Benchmark for GdCo9Si4 (I4/mcm)

### Net moment
| source | value | notes |
|---|---|---|
| PBE+U | 0.144 μB/atom | calculated |
| DFT-r2SCAN | 1.222 μB/atom | calculated |
| lab | 0.3581 μB | saturation moment per atom, polycrystal, 3 K, SQUID magnetometry |